First-principles data

## A7 phosphorus
LDA results
volume: 15.0 Å³/atom
lab value: P (Cmce): volume 19.03 Å³/atom (293 K, diffraction)

## rhombohedral AlLa2O6Sc (space group R-3, No. 148)
PBEsol results
volume: 11.9 Å³/atom

## WCTe (space group Cmc21)
PBE+D3(BJ) results
volume: 16.5 Å³/atom

## Cd3ZnS2Se2 (space group Cm)
PBEsol results
volume: 24.8 Å³/atom

## Ga2AlPAs2 (space group Pm)
PET-MAD-S 1.6 (machine-learned potential) results
volume: 22.0 Å³/atom

## orthorhombic gallium(III) sulfide (Ga2S3) (space group Imm2, No. 44)
LDA results
volume: 20.6 Å³/atom
lab value: Ga2S3 (Cc): volume 21.34 Å³/atom (294 K, diffraction)

## La2BrCl5 (space group Pm)
PBEsol results
volume: 26.5 Å³/atom

## TiGeSi2N4O2 (space group P1)
MACE-MPA-0 (machine-learned potential) results
volume: 13.5 Å³/atom

## rhombohedral graphite (carbon)
rev-vdW-DF2 results
volume: 8.7 Å³/atom
lab value: volume 8.74 Å³/atom (diffraction)

## Al6P2As3Sb (space group Cm)
PBEsol results
volume: 23.0 Å³/atom

## cubic Pd4Sn4TiZr3 (space group P-43m, No. 215)
PBEsol results
volume: 20.5 Å³/atom

## HfPdBi (space group I4mm)
PBE results
volume: 22.3 Å³/atom